{"compound": "Na2La2PaSe6", "space_group": "C2/m", "method": "r2SCAN+rVV10", "magnitude of the La quadrupole coupling constant [MHz]": 28.1, "highest NQR transition frequency for La [MHz]": 6.01}
{"compound": "InSbS4", "space_group": "Imma", "method": "DFT (r2SCAN)", "magnitude of the Sb quadrupole coupling constant [MHz]": 109, "highest NQR transition frequency for Sb [MHz]": 32.6}
{"compound": "MnVSb2O8", "space_group": "Cmmm", "method": "r2SCAN+U", "magnitude of the V quadrupole coupling constant [MHz]": 14.2, "highest NQR transition frequency for V [MHz]": 2.98, "electric field gradient Vzz at Sb [×10²¹ V/m²]": 8.39, "η of the EFG at Sb": 0.38, "magnitude of the Sb quadrupole coupling constant [MHz]": 110, "highest NQR transition frequency for Sb [MHz]": 32.2}
{"compound": "La2NiB10", "space_group": "Pbam", "method": "DFT (r2SCAN)", "magnitude of the Ni quadrupole coupling constant [MHz]": 20.2, "highest NQR transition frequency for Ni [MHz]": 11.2}
{"compound": "lithium zinc thiophosphate", "space_group": "I-4", "method": "DFT (r2SCAN)", "magnitude of the Zn quadrupole coupling constant [MHz]": 4.08, "highest NQR transition frequency for Zn [MHz]": 1.22, "electric field gradient Vzz at P [×10²¹ V/m²]": 0.158, "η of the EFG at P": 0.00, "electric field gradient Vzz at S [×10²¹ V/m²]": 18.7, "η of the EFG at S": 0.41}
{"compound": "HT-lithium cobalt oxide", "method": "r2SCAN+U", "magnitude of the Co quadrupole coupling constant [MHz]": 0.434, "highest NQR transition frequency for Co [MHz]": 0.093, "electric field gradient Vzz at O [×10²¹ V/m²]": -2.50, "η of the EFG at O": 0.00, "magnitude of the O quadrupole coupling constant [MHz]": 1.55, "highest NQR transition frequency for O [MHz]": 0.465, "expt.": "quadrupole coupling = 1.47 MHz (for O, for ¹⁷O, at room temperature, by magic-angle-spinning NMR, on a powder)"}
{"compound": "C10H9BrCuNS", "space_group": "P-1", "method": "r2SCAN+rVV10", "magnitude of the Cu quadrupole coupling constant [MHz]": 55.7, "highest NQR transition frequency for Cu [MHz]": 31.5, "electric field gradient Vzz at S [×10²¹ V/m²]": 17.5, "η of the EFG at S": 0.56, "magnitude of the S quadrupole coupling constant [MHz]": 29.3, "highest NQR transition frequency for S [MHz]": 15.4}
{"compound": "Cs2PdBrCl3", "space_group": "Amm2", "method": "r2SCAN+rVV10", "magnitude of the Br quadrupole coupling constant [MHz]": 294, "highest NQR transition frequency for Br [MHz]": 148}
{"compound": "NiVTe2", "space_group": "Cmce", "method": "r2SCAN+rVV10", "magnitude of the V quadrupole coupling constant [MHz]": 2.96, "highest NQR transition frequency for V [MHz]": 0.628}
{"compound": "CaCuCo2F8", "space_group": "Cmmm", "method": "r2SCAN+U", "magnitude of the Cu quadrupole coupling constant [MHz]": 145, "highest NQR transition frequency for Cu [MHz]": 72.6, "electric field gradient Vzz at Co [×10²¹ V/m²]": -9.72, "η of the EFG at Co": 0.31, "magnitude of the Co quadrupole coupling constant [MHz]": 98.7, "highest NQR transition frequency for Co [MHz]": 20.9}
{"compound": "MgGe2Se3", "space_group": "Immm", "method": "DFT (r2SCAN)", "magnitude of the Ge quadrupole coupling constant [MHz]": 12.2, "highest NQR transition frequency for Ge [MHz]": 2.03}
{"compound": "SrPd3Sb", "space_group": "Imma", "method": "DFT (r2SCAN)", "magnitude of the Sb quadrupole coupling constant [MHz]": 158, "highest NQR transition frequency for Sb [MHz]": 46.8}
{"compound": "SrLaO2Br", "space_group": "Cmcm", "method": "DFT (r2SCAN)", "magnitude of the La quadrupole coupling constant [MHz]": 85.5, "highest NQR transition frequency for La [MHz]": 18.3, "electric field gradient Vzz at O [×10²¹ V/m²]": 0.96, "η of the EFG at O": 0.17, "magnitude of the O quadrupole coupling constant [MHz]": 0.597, "highest NQR transition frequency for O [MHz]": 0.178}
{"compound": "Hf4RuCu", "space_group": "P4/mmm", "method": "DFT (r2SCAN)", "magnitude of the Cu quadrupole coupling constant [MHz]": 19.1, "highest NQR transition frequency for Cu [MHz]": 9.57}
{"compound": "BeAlF5", "space_group": "C2/c", "method": "DFT (r2SCAN)", "magnitude of the Al quadrupole coupling constant [MHz]": 1.37, "highest NQR transition frequency for Al [MHz]": 0.397}
{"compound": "NaMnTiS4", "space_group": "P2/m", "method": "DFT (r2SCAN)", "magnitude of the Mn quadrupole coupling constant [MHz]": 13.4, "highest NQR transition frequency for Mn [MHz]": 3.97, "electric field gradient Vzz at Ti [×10²¹ V/m²]": -3.67, "η of the EFG at Ti": 0.31, "magnitude of the Ti quadrupole coupling constant [MHz]": 21.9, "highest NQR transition frequency for Ti [MHz]": 4.66}
{"compound": "GdMnB4", "space_group": "Pbam", "method": "DFT (r2SCAN)", "magnitude of the Mn quadrupole coupling constant [MHz]": 45.2, "highest NQR transition frequency for Mn [MHz]": 12.5}
{"compound": "Ca3GeCl8", "space_group": "R-3m", "method": "r2SCAN+rVV10", "magnitude of the Ge quadrupole coupling constant [MHz]": 7.44, "highest NQR transition frequency for Ge [MHz]": 1.24}
{"compound": "BaSrGaSi", "space_group": "Amm2", "method": "DFT (r2SCAN)", "magnitude of the Sr quadrupole coupling constant [MHz]": 22.9, "highest NQR transition frequency for Sr [MHz]": 3.71, "electric field gradient Vzz at Ga [×10²¹ V/m²]": -2.61, "η of the EFG at Ga": 0.89, "magnitude of the Ga quadrupole coupling constant [MHz]": 10.8, "highest NQR transition frequency for Ga [MHz]": 6.05}
{"compound": "BaCo2Sn2", "space_group": "C2/c", "method": "DFT (r2SCAN)", "magnitude of the Co quadrupole coupling constant [MHz]": 30.1, "highest NQR transition frequency for Co [MHz]": 6.12, "electric field gradient Vzz at Sn [×10²¹ V/m²]": 18.2, "η of the EFG at Sn": 0.71}
{"compound": "ScZrCo2", "space_group": "P4/mmm", "method": "DFT (r2SCAN)", "magnitude of the Zr quadrupole coupling constant [MHz]": 2.87, "highest NQR transition frequency for Zr [MHz]": 0.860, "electric field gradient Vzz at Co [×10²¹ V/m²]": -0.21, "η of the EFG at Co": 0.00, "magnitude of the Co quadrupole coupling constant [MHz]": 2.12, "highest NQR transition frequency for Co [MHz]": 0.454}
{"compound": "RbBe2PH2", "space_group": "Cmcm", "method": "DFT (r2SCAN)", "magnitude of the H quadrupole coupling constant [MHz]": 0.046, "highest NQR transition frequency for H [MHz]": 0.039}
{"compound": "Co8NiSi4B2", "space_group": "I-42m", "method": "DFT (r2SCAN)", "magnitude of the B quadrupole coupling constant [MHz]": 0.708, "highest NQR transition frequency for B [MHz]": 0.368}
{"compound": "Sr2CoScAsO3", "space_group": "P4/nmm", "method": "DFT (r2SCAN)", "magnitude of the Sc quadrupole coupling constant [MHz]": 32.7, "highest NQR transition frequency for Sc [MHz]": 7.01, "electric field gradient Vzz at As [×10²¹ V/m²]": 0.41, "η of the EFG at As": 0.00, "magnitude of the As quadrupole coupling constant [MHz]": 3.07, "highest NQR transition frequency for As [MHz]": 1.54}